Crystal  Symmetry  Case  Theory  Remark  Result  measured
Pd2NiSn  No. 123  -  DFT-r2SCAN  -  lowest optical phonon frequency at Γ (imaginary shown as negative) 107.6 1/cm  -
RhCo2Ir2Al5  No. 123  -  MACE-MPA-0 (machine-learned potential)  -  B_0 220 GPa  -
AuBiTe  C2/c  -  DFT-HSE06  -  d_min(Au–first shell) 2.736 angstrom; maximum first-shell bond length around gold 3.360 angstrom  -
Mn2Fe3Pt3  No. 160  -  DFT-r2SCAN  -  mean atomic volume 14 Å³/atom  -
Ir2Pd2CoNi3Si4  Fmm2  -  BLYP  -  N(E) within ~0.4 eV of E_F 0.524 states/eV per atom  -
ordered Cd0.6Zn0.4Se0.4Te0.6  No. 44  -  MS1  doubtful: it includes the strain energy of another functional's geometry  E_form -0.5 eV atom⁻¹  -
ordered SrNi2Mg1.5Zn1.5  No. 65  -  OFR2  -  N(E) within ~0.4 eV of E_F 0.495 states/eV per atom  -
UIrGa5  No. 123  -  DFT-PBEsol  -  mean atomic volume 17 Å³/atom  volume 17.96 Å³/atom (diffraction)
C4O2Se4  No. 14  biaxial ε_∥ = +1.5%, (010) plane  DD-RSH-CAM  -  calculated VBM–CBM gap 4.7 eV  -
Pd2FeCo  Imm2  -  DFT-PBEsol  -  mass density 10.43 g/cm³; avg. NN distance r_NN 2.442 angstrom; a-axis lattice constant 2.787 angstrom; cell parameter along the b axis 4.328 angstrom; lattice parameter c 8.651 angstrom; Pd-site bond length averaged over the 8 nearest neighbours 2.643 angstrom  -
Cs3Rb2CuBiSb  No. 160  external pressure of 6 GPa  PBE0  -  calculated lowest direct bandgap 2.523 eV  -
ordered Hf0.25Zr0.75O2  No. 1  -  DFT-r2SCAN  -  a-axis lattice constant 5.059 angstrom; cell parameter along the b axis 5.084 angstrom; lattice parameter c 5.271 angstrom; mass density 7.107 g/cm³; avg. NN distance r_NN 2.066 angstrom; d_min(O–first shell) 2.027 angstrom  -
V2MoCrN4  No. 187  lattice fixed to that of Ta2MoCrN4  DFT-HSE06  -  N(E) within ~0.2 eV of E_F 0.394 states/eV per atom  -
CoNi4Fe3  Cmm2  -  PET-OMat-S (machine-learned potential)  -  lowest optical phonon frequency at Γ (imaginary shown as negative) 117.4 1/cm  -
CH6F6N3As  No. 166  external pressure of 4.5 GPa  r2SCAN+D3(BJ)  -  a-axis lattice constant 8.066 angstrom; lattice parameter c 14.67 angstrom; mass density 3.002 g/cm³; volume change -13.91 %  -
LaInCdTeSe2  No. 6  -  PET-OMAD-S (machine-learned potential)  -  lowest optical phonon frequency at Γ (imaginary shown as negative) 23.04 1/cm  -